{"compound": "InTlSe2", "space_group": "R3m", "method": "DFT (PBEsol)", "C44 [GPa]": -10.74}
{"compound": "Sc4O2SbTe", "space_group": "P-6m2", "method": "SevenNet-0 (machine-learned potential)", "C44 [GPa]": 46.60, "VRH Poisson's ratio": 0.347, "speed of sound (longitudinal, polycrystalline) [km/s]": 4.972, "transverse sound velocity v_t of the polycrystalline aggregate [km/s]": 2.409, "Debye temperature from elastic constants [K]": 311.7}
{"compound": "La3Al", "space_group": "Pm-3m", "method": "r2SCAN meta-GGA", "C44 [GPa]": 24.71, "VRH Poisson's ratio": 0.276, "speed of sound (longitudinal, polycrystalline) [km/s]": 3.332, "transverse sound velocity v_t of the polycrystalline aggregate [km/s]": 1.854, "Debye temperature from elastic constants [K]": 195.6, "observed": "Debye temperature 160 K (single crystal, calorimetric, T^3 term of the low-temperature heat capacity in 5 T)"}
{"compound": "AuNi5Sn2", "space_group": "I4/mmm", "method": "DFT (PBEsol)", "C44 [GPa]": 94.69, "VRH Poisson's ratio": 0.333, "speed of sound (longitudinal, polycrystalline) [km/s]": 4.910, "transverse sound velocity v_t of the polycrystalline aggregate [km/s]": 2.457, "Debye temperature from elastic constants [K]": 345.3}
{"compound": "TiMo2Al", "space_group": "F-43m", "method": "DFT (PBEsol)", "C44 [GPa]": 92.01, "polarization-averaged intraband plasma energy [eV]": 3.714, "orientation-averaged ρλ product [10⁻¹⁶ Ω m²]": 11.97, "VRH Poisson's ratio": 0.389}
{"compound": "CsSnSb", "space_group": "R3m", "method": "PET-OMat-S+D3(BJ) (machine-learned potential)", "C44 [GPa]": 14.92, "VRH Poisson's ratio": 0.257, "speed of sound (longitudinal, polycrystalline) [km/s]": 2.838, "transverse sound velocity v_t of the polycrystalline aggregate [km/s]": 1.623, "Debye temperature from elastic constants [K]": 155.6}
{"compound": "CoFePt2", "space_group": "I-4m2", "method": "PET-OMat-S (machine-learned potential)", "remark": "not the ground state", "C44 [GPa]": 110.3, "VRH Poisson's ratio": 0.263, "speed of sound (longitudinal, polycrystalline) [km/s]": 3.889, "transverse sound velocity v_t of the polycrystalline aggregate [km/s]": 2.205, "Debye temperature from elastic constants [K]": 304.6}
{"compound": "ordered Ba0.8Ca0.2S", "space_group": "I4/mmm", "method": "PET-OMat-S+D3(BJ) (machine-learned potential)", "C44 [GPa]": 18.17, "VRH Poisson's ratio": 0.259, "speed of sound (longitudinal, polycrystalline) [km/s]": 4.478, "transverse sound velocity v_t of the polycrystalline aggregate [km/s]": 2.555, "Debye temperature from elastic constants [K]": 269.6}
{"compound": "CdAs2", "space_group": "I4122", "method": "r2SCAN meta-GGA", "C44 [GPa]": 32.95, "VRH Poisson's ratio": 0.290}
{"compound": "AgGa3As2Te2", "space_group": "P-4m2", "method": "BLYP", "C44 [GPa]": 24.52, "VRH Poisson's ratio": 0.275, "speed of sound (longitudinal, polycrystalline) [km/s]": 3.635, "transverse sound velocity v_t of the polycrystalline aggregate [km/s]": 2.025, "Debye temperature from elastic constants [K]": 217.3}
{"compound": "hexagonal MgB2", "method": "PET-OMAD-S (machine-learned potential)", "C44 [GPa]": 67.90, "maximum phonon frequency at Γ (simulation cell) [cm^-1]": 774.3, "VRH Poisson's ratio": 0.185, "speed of sound (longitudinal, polycrystalline) [km/s]": 10.84, "transverse sound velocity v_t of the polycrystalline aggregate [km/s]": 6.740, "Debye temperature from elastic constants [K]": 1045, "observed": "Poisson's ratio 0.181 (ceramic, resonant ultrasound spectroscopy), Debye temperature 750 K (calorimetric, from zero-field background analysis, specific heat)"}
{"compound": "BaScSe2", "space_group": "R-3m", "method": "PET-OMat-S (machine-learned potential)", "C44 [GPa]": 43.52, "VRH Poisson's ratio": 0.271, "speed of sound (longitudinal, polycrystalline) [km/s]": 4.216, "transverse sound velocity v_t of the polycrystalline aggregate [km/s]": 2.364, "Debye temperature from elastic constants [K]": 260.2}
{"compound": "Be3HgZn2Te6", "space_group": "P3m1", "method": "PET-OMat-S+D3(BJ) (machine-learned potential)", "C44 [GPa]": 20.87, "VRH Poisson's ratio": 0.290, "speed of sound (longitudinal, polycrystalline) [km/s]": 3.727, "transverse sound velocity v_t of the polycrystalline aggregate [km/s]": 2.028, "Debye temperature from elastic constants [K]": 227.6}
{"compound": "LiSnP", "space_group": "P3m1", "method": "vdW-DF-C09", "C44 [GPa]": 6.21, "VRH Poisson's ratio": 0.295, "speed of sound (longitudinal, polycrystalline) [km/s]": 3.521, "transverse sound velocity v_t of the polycrystalline aggregate [km/s]": 1.898, "Debye temperature from elastic constants [K]": 223.6}
{"compound": "Sr2Ir", "space_group": "Fm-3m", "method": "DFT (PBEsol)", "C44 [GPa]": 9.68, "VRH Poisson's ratio": 0.319, "speed of sound (longitudinal, polycrystalline) [km/s]": 3.122, "transverse sound velocity v_t of the polycrystalline aggregate [km/s]": 1.608, "Debye temperature from elastic constants [K]": 172.2}
{"compound": "Hf4GeSi", "space_group": "I422", "method": "PET-MAD-S 1.6 (machine-learned potential)", "C44 [GPa]": 99.00, "VRH Poisson's ratio": 0.212, "speed of sound (longitudinal, polycrystalline) [km/s]": 4.429, "transverse sound velocity v_t of the polycrystalline aggregate [km/s]": 2.678, "Debye temperature from elastic constants [K]": 331.1}
{"compound": "Ti2CuNi3Al2", "space_group": "P-4m2", "method": "MACE-MPA-0 (machine-learned potential)", "C44 [GPa]": 93.36, "VRH Poisson's ratio": 0.334, "speed of sound (longitudinal, polycrystalline) [km/s]": 6.012, "transverse sound velocity v_t of the polycrystalline aggregate [km/s]": 3.005, "Debye temperature from elastic constants [K]": 427.3}
{"compound": "Sc2AgGa3", "space_group": "P3m1", "method": "MACE-MPA-0 (machine-learned potential)", "C44 [GPa]": 51.99, "VRH Poisson's ratio": 0.246, "speed of sound (longitudinal, polycrystalline) [km/s]": 4.683, "transverse sound velocity v_t of the polycrystalline aggregate [km/s]": 2.717, "Debye temperature from elastic constants [K]": 338.8}
{"compound": "CaZn2As2", "space_group": "P-3m1", "method": "PET-OMAD-S (machine-learned potential)", "C44 [GPa]": 26.88, "VRH Poisson's ratio": 0.262, "speed of sound (longitudinal, polycrystalline) [km/s]": 4.577, "transverse sound velocity v_t of the polycrystalline aggregate [km/s]": 2.600, "Debye temperature from elastic constants [K]": 315.2}
{"compound": "Ti2Rh2BiAs", "space_group": "P-4m2", "method": "PET-OMAD-S (machine-learned potential)", "C44 [GPa]": 54.12, "VRH Poisson's ratio": 0.337, "speed of sound (longitudinal, polycrystalline) [km/s]": 4.981, "transverse sound velocity v_t of the polycrystalline aggregate [km/s]": 2.470, "Debye temperature from elastic constants [K]": 314.3}
{"compound": "CdAlBiS", "space_group": "R3m", "method": "DFT (PBEsol)", "C44 [GPa]": 16.25, "VRH Poisson's ratio": 0.325, "speed of sound (longitudinal, polycrystalline) [km/s]": 3.618, "transverse sound velocity v_t of the polycrystalline aggregate [km/s]": 1.842, "Debye temperature from elastic constants [K]": 202.0}
{"compound": "B7N4As3", "space_group": "I-4m2", "method": "DFT (PBEsol)", "C44 [GPa]": 202.4, "VRH Poisson's ratio": 0.189, "Vickers hardness predicted by an empirical model [GPa]": 27.36, "speed of sound (longitudinal, polycrystalline) [km/s]": 9.895, "transverse sound velocity v_t of the polycrystalline aggregate [km/s]": 6.131, "Debye temperature from elastic constants [K]": 975.9}
{"compound": "ordered Cs0.75K0.25Au", "space_group": "Pm-3m", "method": "DFT (PBEsol)", "C44 [GPa]": 1.79, "VRH Poisson's ratio": 0.321, "speed of sound (longitudinal, polycrystalline) [km/s]": 1.668, "transverse sound velocity v_t of the polycrystalline aggregate [km/s]": 0.857, "Debye temperature from elastic constants [K]": 81.34}
{"compound": "LaYCu2O4", "space_group": "P-3m1", "method": "SevenNet-0 (machine-learned potential)", "C44 [GPa]": 10.76, "VRH Poisson's ratio": 0.391}